DFT results

1. Sr₂MnInO₅ [Ima2]: r2SCAN+U calculated density 5.66 g/cm^3, formation energy with respect to competing phases 34 meV/atom
2. Cu₃Mo₂Cl₉ [P1]: r2SCAN+rVV10 volume 21.1 Å³ per atom
3. Ca2ReTcO6 [R-3]: DFT (r2SCAN) volume 11.7 Å³ per atom
4. LiBeCr₄O₈ [F4̄3m]: r2SCAN+U calculated density 4.48 g/cm^3, formation energy with respect to competing phases 64 meV/atom, electronic density of states at the Fermi level N(EF) 0.14 per eV per atom
5. Li₈Ni₁₅Sn₄O₂₇ [P1]: r2SCAN+U formation enthalpy -1.57 eV/atom
6. YOsIrB₂ [F222], no spin: DFT (r2SCAN) bulk modulus K 209 GPa
7. SD-Li₂PO₂N, gap: HSE06, wavelength: 589, thickness: 500: r2SCAN with independent particles and HSE06's gap, at 589 nm refractive index n (λ = 589 nm) 1.70, birefringence value (Δn) at λ = 589 nm 0.064
8. MgZr₃Pd₄ [Im3̄m]: DFT (r2SCAN) total magnetic moment per atom 0.00 Bohr magnetons per atom
9. Ca₄U₂O₉ [C2/c]: DFT (r2SCAN) volume 14.7 Å³ per atom
10. Mg₅Cr₂O₇ [P3m1]: r2SCAN+U volume 10.0 Å³ per atom
11. Cs₂NaMnCl₆ [P4/mmm]: r2SCAN+U+rVV10 largest local moment 3.75 μ_B, spontaneous magnetization 0.00 T, lowest energy among non-FM spin configurations, referenced to FM -39.4 meV per magnetic atom
12. rutile HfO₂: r2SCAN+rVV10 shear elastic modulus 108 GPa, Young's modulus E 281 GPa; vs measured: HfO2 (P21/c): shear modulus 109.2 GPa (powder, sonic resonance at room temperature); HfO2 (phase not stated): Young's modulus 220 GPa